First-principles data

Formula & Space group & Case & Functional & Remark & Result & experimental value \\
\hline
NbTaAl6 & C2/m & (001) biaxial strain, ε_∥ = +2%, ε_⊥ = 0 & PET-OMat-S (machine-learned potential) & - & energy relative to the unstrained cell 11.72 meV/atom; mean in-plane stress, positive in tension 5.573 GPa & - \\
WC-type MoN & P-6m2 & - & DFT (PBE) & - & density 8.970 g/cm³; mean distance to the nearest neighbour 2.186 Å; lattice constant a 2.871 Å; lattice constant c 2.851 Å; mean distance from the Mo site to its 6 nearest neighbours 2.186 Å & a = 2.86, c = 2.804 Å (WC type); MoN (hexagonal): density 9.18 g/cm³ (theoretical (full) density) \\
Ge2Sc2Te5 & P3m1 & - & SCAN & - & density of states within about 0.4 eV of the Fermi level 0.188 states/eV per atom & - \\
CoN & F-43m & -3.6% uniaxial strain along [111], other dimensions held & DFT (r2SCAN) & - & density of states within about 0.2 eV of the Fermi level 0.685 states/eV per atom; mean Fermi velocity 5.115 10⁵ m/s; energy relative to the unstrained cell 14.55 meV/atom; uniaxial stress, positive in tension -13.99 GPa & - \\
Na2AgBi3S6 & C2/m & ε_biax = +0.5% in the (001) plane & DFT (PBE) & - & lattice constant a 21.08 Å; lattice constant b 4.074 Å; lattice constant c 7.095 Å; density 5.624 g/cm³; mean distance to the nearest neighbour 2.838 Å; shortest distance from Na to its first shell of neighbours 2.912 Å & - \\
KEuAu2As2 & P-3m1 & - & DFT (PBEsol) & doubtful & density of states within about 0.2 eV of the Fermi level 0.860 states/eV per atom; spin polarisation near the Fermi level 81.93 % & - \\
β-Cu2HgI4 & I-42m & -2.4% biaxial strain in the (100) plane & MACE-MPA-0 (machine-learned potential) & - & energy relative to the unstrained cell 2.563 meV/atom; mean in-plane stress, positive in tension -0.495 GPa & - \\
Ba2Si & Fm-3m & - & DFT (PBE) & - & shear modulus (Hill average) 11.51 GPa; Young's modulus (Hill average) 29.31 GPa; elastic constant C11 49.97 GPa; elastic constant C12 7.32 GPa; elastic constant C44 7.42 GPa; Poisson's ratio (Hill average) 0.273 & - \\
Li5Cr4MnO10 & R-3m & - & PBE+U & - & largest spin moment on one atom 4.030 μB & - \\
La2ScVO6 & P4/mmm & - & DFT (PBE) & - & density of states within about 0.2 eV of the Fermi level 0.275 states/eV per atom; spin polarisation near the Fermi level 94.58 %; largest spin moment on one atom 1.897 μB & - \\
Mg10Al3Sn & Cm & - & PET-MAD-S 1.6 (machine-learned potential) & - & bulk modulus 46 GPa & - \\
orthorhombic SrZrO3 & Pnma & - & DFT (PBEsol) & - & density 5.512 g/cm³; mean distance to the nearest neighbour 2.173 Å; lattice constant a 5.816 Å; lattice constant b 8.163 Å; lattice constant c 5.758 Å; mean distance from the Sr site to its 3 nearest neighbours 2.514 Å & density 5.46 g/cm³ (orthorhombic-I perovskite, 298 K, theoretical density), a = 5.804, b = 8.213, c = 5.808 Å (powder X-ray diffraction, on the paper's own axes) \\
PtMn & P4/mmm & +1.5% shear strain between [100] and [001] & RPBE & - & computed band gap 0.00 eV & unstrained PtMn (P4/mmm): band gap 0 eV (metallic, no gap) \\
AuFeV2O7 & C2 & +0.5% biaxial strain in the (001) plane & PET-OMat-S (machine-learned potential) & - & volume 13.6 Å³/atom & - \\
WMoO6 & - & 2D sheet, +2% in-plane uniaxial strain perpendicular to the shortest lattice vector & WC & doubtful & electron affinity 7.30 eV & - \\
Al3As2Sb & P3m1 & uniaxial [0001] strain of +1.5% & PET-MAD-S 1.6 (machine-learned potential) & - & energy relative to the unstrained cell 1.954 meV/atom; uniaxial stress, positive in tension 1.681 GPa & - \\
Cs2TiCl6 & Fm-3m & at 3 GPa & PBE0 & - & computed band gap 4.27 eV & Cs2TiCl6 (Fm-3m): optical gap 2.54 eV (film, optical absorption onset) \\
Li6Pb5Al & P3m1 & - & DFT-LDA & doubtful: it includes the strain energy of another functional's geometry & energy of formation -0.23 eV/atom & - \\
RbK2Mn2F7 & I4/mmm & (001) biaxial strain, ε_∥ = +1.5%, ε_⊥ = 0 & DFT (PBE) & not the ground state & mean distance to the nearest neighbour 2.296 Å; shortest distance from K to its first shell of neighbours 2.650 Å; longest distance from K to its first shell of neighbours 3.077 Å & - \\
CsCl-type TlCl & - & - & PET-OMAD-S (machine-learned potential) & - & bulk modulus 29 GPa & bulk modulus 23.56 GPa (cubic) \\
SnGeSe4 & P-3m1 & - & rev-vdW-DF2 & - & volume 24.4 Å³/atom & - \\
CdSbAlS4 & I-4 & P = 1.5 GPa & DFT (PBEsol) & - & change in volume -4.756 % & - \\
WTaTe4 & P-6m2 & ε_biax = +3% in the (0001) plane & DFT (PBEsol) & - & density of states within about 0.2 eV of the Fermi level 0.508 states/eV per atom & - \\
GaBNP & P-6m2 & +1% biaxial strain in the (0001) plane & PBE+D3(BJ) & - & mean electron mass 0.23 m_e & - \\
ZnTe & F-43m & +2.4% biaxial strain in the (001) plane, other dimensions held & PBE+D3(BJ) & without LO-TO splitting & top optical phonon 187 cm-1 & unstrained ZnTe (zinc blende, F-43m): highest zone-centre phonon 177 cm⁻¹ (single crystal, 300 K, off-resonance Raman) \\
BaPbSn2O6 & I4mm & at the lattice parameters of BaPbTi2O6 & hybrid DFT (HSE06) & - & computed band gap 3.60 eV & - \\
Ni2NF & P-4m2 & - & PET-OMAD-S (machine-learned potential) & - & shear modulus (Hill average) 45.66 GPa; Young's modulus (Hill average) 123.5 GPa; elastic constant C11 209.8 GPa; elastic constant C12 47.39 GPa; elastic constant C13 124.2 GPa; elastic constant C33 348.0 GPa & - \\
GaAlO3 & R3c & P = 10 GPa & WC & - & mean electron mass 0.35 m_e & - \\
Ga2PSb & P-4m2 & (001) biaxial strain, ε_∥ = +1.5%, ε_⊥ = 0 & DFT (PBEsol) & without LO-TO splitting & top optical phonon 308 cm-1 & - \\
Cs2Tl2I3Cl3 & R3m & ε_biax = +1% in the (0001) plane & DFT (PBEsol) & doubtful & mean electron mass 0.27 m_e & - \\
A15 Nb3Rh & - & ε_biax = +0.8% in the (001) plane & PET-OMAD-S (machine-learned potential) & - & volume 16.9 Å³/atom & unstrained Nb3Rh (Pm-3n): volume 16.73 Å³/atom (diffraction) \\
InGaSc2N4 & Pm & - & DFT-LDA & - & volume 13.4 Å³/atom & - \\